Calculated properties

Task: estimate the r2SCAN+D3(BJ) result for In2Ga2SSe3 (space group Pm) (-3.6% biaxial strain in the (001) plane).
Answer: atomic volume 24.8 Å^3/atom

Task: estimate the MEAM (force field) result for Fe6CoNi3 (space group P4mm, tetragonal).
Answer: atomic volume 11.5 Å^3/atom

Q: What does rVV10 give for C4H9NO4Se (space group Pc, monoclinic) (3 GPa)?
A: The atomic volume is 8.7 Å^3/atom.

Task: estimate the MACE-MPA-0 (machine-learned potential) result for NaLiInGaS4 (space group I-4, tetragonal).
Answer: atomic volume 24.1 Å^3/atom

Task: estimate the SOGGA result for Mn2CoFe3 (space group Cmmm, orthorhombic).
Answer: atomic volume 10.0 Å^3/atom

Task: estimate the DFT-PBEsol result for Ru3PtNi2 (space group P3m1, trigonal).
Answer: atomic volume 12.8 Å^3/atom

Measurements on unstrained Li3Sb (P63/mmc) find a volume of 19.88 Å³/atom (diffraction).
Q: What does DFT (LDA) give for α-Li3Sb ((0001) in-plane biaxial strain of +3.6%)?
A: The atomic volume is 19.6 Å^3/atom.

As measured, unstrained As2Te3 (C2/m) has a volume of 28.35 Å³/atom (300 K, diffraction).
Q: What does PET-OMat-S+D3(BJ) (machine-learned potential) give for monoclinic As2Te3 ((100) in-plane biaxial strain of -2.4%)?
A: The atomic volume is 26.9 Å^3/atom.